Calculated properties

SnTaS₄ (Cmmm), at 3 GPa / PBE / theoretical bandgap energy 0.00 eV
SnMgGe₂As₄ (Cm) / r2SCAN+rVV10 / theoretical bandgap energy 0.00 eV
AgAuHgSiTe4 (I-4) / MS2 / theoretical bandgap energy 0.00 eV
NbSrKSbO₆ (F-43m) / r2SCAN / theoretical bandgap energy 0.00 eV
Fe2Pt2PdNi (Cm), +3.6% uniaxial strain along [100], other dimensions held / PBEsol / theoretical bandgap energy 0.00 eV
WReS2Te2 (P-6m2), at 6 GPa / PBE+D3(BJ) / theoretical bandgap energy 0.00 eV
NaI (Fm-3m) / PBE+D3(BJ) / theoretical bandgap energy 3.78 eV [lab value: band gap 5.9 eV (at an uncertain temperature)]
Ge2Bi2SeTe4 (Cm), +3% biaxial strain in the (001) plane, other dimensions held / HSE06@PBE (remark: doubtful: the k-points may have missed a band edge, or a crossing of bands) / theoretical bandgap energy 0.51 eV
Laves phase Bi₂K / LDA+SOC / theoretical bandgap energy 0.00 eV [lab value: band gap 0 eV (a metal, no gap)]
Ga₂LuLaO₆ (P4/mmm) / PBEsol / theoretical bandgap energy 3.06 eV
Ta₂NbO₆ (P-3m1), -2.4% biaxial strain in the (0001) plane / PBE / theoretical bandgap energy 0.00 eV
ZrGeSi₂O₈ (C2/m), +0.8% biaxial strain in the (001) plane / HSE06@PBE / theoretical bandgap energy 5.10 eV
C (Fd-3m) / PBEsol0 / theoretical bandgap energy 6.14 eV [lab value: band gap 5.45 eV (diamond, undoped)]
WO2F2 (Pmc21), +2% biaxial strain in the (100) plane / HSE06@PBE / theoretical bandgap energy 4.08 eV
HfSi₅N₈ (Pm), on the lattice of GeSi5N8 / GFN1-xTB (tight binding) / theoretical bandgap energy 1.89 eV
AgO₄I (I-42m), +2% biaxial strain in the (001) plane / HSE06+D3(BJ) / theoretical bandgap energy 1.81 eV [lab value: unstrained AgO4I (I41/a): band gap 1.69 eV (direct)]
Co₆MoW (P-6m2), -2% uniaxial strain along [11-20] / PBE / theoretical bandgap energy 0.00 eV
K6Si2O7 (P21/c), at 4 GPa / PBE0@PBE / theoretical bandgap energy 6.54 eV
ZrZn₃Cs₂F₁₂ (R-3m), +3.6% biaxial strain in the (0001) plane / HSE06 / theoretical bandgap energy 6.05 eV
SnTi2S6 (P-3m1) / HSE06 / theoretical bandgap energy 0.81 eV
Zn₂Na₂CS (P4mm) / PBE / theoretical bandgap energy 0.92 eV
cubic WO₃ / HSE06@PBE / theoretical bandgap energy 2.19 eV [lab value: WO3 (P21/c): band gap 2.76 eV]
1T-HfSe₂ (P-3m1), +1.5% biaxial strain in the (0001) plane / PBE+D3(BJ) / theoretical bandgap energy 0.33 eV [lab value: unstrained HfSe2 (P-3m1): band gap 1.1 eV]
TiPS4, sheet, on the lattice of CrPS4 / LDA / theoretical bandgap energy 0.00 eV